GFN1-xTB (tight binding) predicts that Ga2AlAs3 [Imm2] has a mean atomic volume of 23.2 A^3/atom.
DFT (PBE) predicts that cubic Pb<sub>2</sub>HfSnO<sub>6</sub> [Fm-3m, cubic] (at the lattice parameters of Pb<sub>2</sub>TiSnO<sub>6</sub>) has a ⟨d<sub>NN</sub>⟩ of 2.185 Å and an average nearest-neighbor distance at the 6-coordinate Hf site of 2.028 Å.
HSEsol gives orthorhombic ordered Hf<sub>0.25</sub>Ti<sub>0.75</sub>O<sub>2</sub> [Cmmm, orthorhombic] (+1.5% strain along [010], no Poisson relaxation) a calculated energy band gap of 3.39 eV.
In experiments on WSe2 (P63/mmc), the Young's modulus is 258.6 GPa (monolayer). GFN1-xTB (tight binding) predicts that 2H-WSe<sub>2</sub> [P6<sub>3</sub>/mmc, hexagonal] has a shear modulus (VRH average) of 40.06 GPa, an E<sub>VRH</sub> of 96.70 GPa, an elastic stiffness coefficient c<sub>11</sub> of 183.2 GPa, an elastic stiffness coefficient c<sub>12</sub> of 24.12 GPa and an elastic stiffness coefficient c<sub>13</sub> of 11.92 GPa.
When CrF3 (R-3c) is measured, the ordered moment is 3 μB (for Cr, 4.2 K). rSCAN gives rhombohedral CrF<sub>3</sub> [R-3c, rhombohedral] (ferromagnetic) a highest spin moment of any atom of 2.857 μB.
In the lab, BiPt (P63/mmc) shows a volume of 22.13 Å³/atom (diffraction). MACE-MPA-0 (machine-learned potential) predicts that NiAs-type BiPt has a mean atomic volume of 23.6 A^3/atom.
revPBE+D3(BJ) gives rhombohedral AgF<sub>2</sub>H [R-3m, rhombohedral] a mean atomic volume of 14.9 A^3/atom.
PET-OMAD-S (machine-learned potential) gives orthorhombic ordered Zr<sub>0.5</sub>Ti<sub>0.5</sub>Si [Pmn2<sub>1</sub>, orthorhombic] (uniaxial strain ∥ [010]: -3%) a mean atomic volume of 15.7 A^3/atom.
PBE+U gives trigonal LaYMn<sub>2</sub>O<sub>6</sub> [P-3m1, trigonal] a highest spin moment of any atom of 3.906 μB.
Experiment gives CdTiO3 (R-3) a highest zone-centre phonon of 694 cm⁻¹ (powder, Raman spectroscopy). DFT-LDA predicts that ilmenite-type CdTiO<sub>3</sub> (remark: without LO-TO splitting) has a highest-frequency Γ mode without LO–TO splitting of 693 cm⁻¹.
In the lab, K2NiO2 (I4/mmm) shows a = 3.953, c = 12.838 Å (diffraction). DFT (PBEsol) gives tetragonal K<sub>2</sub>NiO<sub>2</sub> [I4/mmm, tetragonal] a unit-cell parameter a of 3.918 Å, a c of 12.63 Å, a volumetric mass density of 2.892 g cm⁻³ and a ⟨d<sub>NN</sub>⟩ of 2.093 Å.
SevenNet-l3i5 (machine-learned potential) gives orthorhombic ordered Zn<sub>0.5</sub>Cd<sub>0.5</sub>Se<sub>0.75</sub>Te<sub>0.25</sub> [Pmm2, orthorhombic] a wavenumber of the lowest-lying optical phonon at the Brillouin zone centre (negative if imaginary) of 38.55 cm⁻¹.